Computed values

| compound | symmetry | system | method | mean atomic volume [Å3/atom] | expt. |
|---|---|---|---|---|---|
| orthorhombic WMo₃S₈ | Pmm2 | ε_biax = +0.8% in the (001) plane | PET-OMat-S+D3(BJ) (machine-learned potential) | 17.8 | - |
| rhombohedral phosphorus triiodide | R-3 | -0.5% uniaxial strain parallel to [1-100] | r2SCAN+D3(BJ) | 39.5 | - |
| rhombohedral PtAu | R-3m | ε_biax = -1.6% in the (0001) plane | EAM (force field) | 16.7 | - |
| trigonal gadolinium scandate | P3m1 | - | PBEsol | 12.4 | GdScO3 (Pnma): volume = 12.47 Å³/atom (diffraction) |
| NaTlCl3 | Fm-3m | - | LDA | 31.3 | - |
| monoclinic Ni₂Cu₃Al | Pm | ε_biax = +1.2% in the (001) plane | EAM (force field) | 12.5 | - |
| trigonal Ga₂AlAs₃ | P3m1 | ordered P3m1 structure with 33% unlike-atom pairs | GFN1-xTB (tight binding) | 23.2 | - |
| trigonal Al₆PAs₂Sb₃ | P3m1 | - | PET-OMat-S (machine-learned potential) | 26.3 | - |
| trigonal WRuN₂ | P3m1 | - | PET-MAD-S 1.6 (machine-learned potential) | 10.1 | - |
| β-silicon nitride | - | +2% uniaxial strain parallel to [0001] | LDA | 10.4 | unstrained Si3N4 (P63/m): volume = 10.39 Å³/atom (150 K, diffraction) |
| γ-TiCu | P4/nmm | +2.25% biaxial strain in the (001) plane | EAM (force field) | 15.0 | unstrained TiCu (P4/nmm): volume = 14.22 Å³/atom (diffraction) |
| hexagonal La2O3 | P-3m1 | at 3 GPa | vdW-DF-C09 | 15.6 | La2O3 (Ia-3) at ambient pressure: volume = 18.62 Å³/atom (diffraction) |